PBEsol predicts that Fe2CoNi intermetallic (space group Pmmm) has a volume of 11 Å³/atom.
PBE gives ZnSeO4 (space group Pnma) (on the lattice of ZnSO4) a calculated band gap of 2.3 eV.
PBE gives Ag (space group C2/m) (+1.2% biaxial strain in the (001) plane) a volume of 18 Å³/atom. When unstrained Ag (Fm-3m) is measured, the volume is 17.06 Å³/atom (diffraction).
SevenNet-l3i5 (machine-learned potential) gives Cs4AgF5 (space group C2/m) a shear modulus (Hill average) of 5.05 GPa, a Young's modulus (Hill average) of 11.98 GPa, a Poisson's ratio (Hill average) of 0.186, a longitudinal speed of sound in a polycrystal of 1.817 km/s, a transverse speed of sound in a polycrystal of 1.129 km/s and an elastic Debye temperature of 118.2 K.
r2SCAN gives Ta5NbRu6 intermetallic (space group C2/m) (P = 4 GPa) a density of states within about 0.4 eV of the Fermi level of 0.765 states/eV per atom.
r2SCAN predicts that FeCoGa2 intermetallic (space group Pmc2_1) has a density of states within about 0.2 eV of the Fermi level of 0.544 states/eV per atom, a spin polarisation near the Fermi level of -42.53 % and a largest spin moment on one atom of 2.651 μB.
PBEsol gives indium tantalum carbide (InTaC2) (space group P6_3mc) a volume of 15 Å³/atom.
GFN1-xTB (tight binding) predicts that NbSi5C6 (space group P3m1) has a volume of 12 Å³/atom.
LDA predicts that protoenstatite (MgSiO3) (under biaxial strain of -1.5% in the (010) plane) has a longest distance from Mg to its first shell of neighbours of 2.256 Å and a strain normal to the (010) plane of 1.520 %.
PBEsol predicts that h-BN (under biaxial strain of -2% in the (0001) plane) has a calculated smallest direct gap of 3.634 eV. Experimentally, BN (hexagonal layered, P63/mmc) has a smallest direct gap of 6.36 eV (film, 300 K, photocurrent excitation spectroscopy).
GW (G0W0 from PBE) predicts that GaAlBN3 (space group P3m1) (at 10 GPa) has a calculated smallest direct gap of 5.078 eV.
PBE predicts that NbMn2 Laves phase (-1.5% strain applied along the [11-20] axis) has a volume of 13 Å³/atom.
MS2 predicts that In4SeS3 (space group Pm) (+2.4% shear strain between [001] and [010]) has a hole mass (harmonic mean over directions) of 0.334 m_e.
GFN1-xTB (tight binding) predicts that tin titanium oxide (SnTi3O8) (space group Cmmm) has a calculated band gap of 1.7 eV.
SCAN gives ScYN2 (space group R-3m) a volume of 13 Å³/atom.
PBE+D3(BJ) gives V3WS4Se4 (space group P-6m2) a density of 5.971 g/cm³, a mean distance to the nearest neighbour of 2.414 Å, a lattice constant a of 3.212 Å, a lattice constant c of 24.30 Å and a mean distance from the W site to its 6 nearest neighbours of 2.420 Å.
PBEsol predicts that thallium niobium selenide (Tl3NbSe4) (space group I-43m) has a lowest optical phonon at the zone centre (negative if imaginary) of 28.04 cm⁻¹, a mean electronic relative permittivity of 8.966, a long-wavelength refractive index (mean over directions) of 2.994 and a birefringence (extraordinary less ordinary index) of 0.000.
SevenNet-0 (machine-learned potential) predicts that magnesium cadmium mercury selenide (Mg3Cd4HgSe8) (space group Pm) (under biaxial strain of -1% in the (010) plane) has a volume of 29 Å³/atom.
PET-OMat-S (machine-learned potential) predicts that Y3Sc2BN6 (space group P2/m) (remark: without LO-TO splitting) has a top optical phonon of 642 cm-1.
AM05 gives Ba2LaNbO6 (space group C2/m) (-1.6% biaxial strain in the (010) plane) a mean electron mass of 0.75 m_e.
BLYP gives cubic SrNbO3 a volume of 14 Å³/atom. Measurements on SrNbO3 (Pnma) find a volume of 13.07 Å³/atom (diffraction).
PBE gives Ni3Ag intermetallic (space group Fm-3m) an energy of formation of 0.3 eV/atom.
PBEsol predicts that Pb2RuTaO6 (space group Pmm2) has a density of states within about 0.2 eV of the Fermi level of 0.378 states/eV per atom, a spin polarisation near the Fermi level of -22.17 % and a largest spin moment on one atom of 0.448 μB.
PBEsol predicts that AlTaC2 (space group P63mc) (remark: doubtful) has a static permittivity of 21.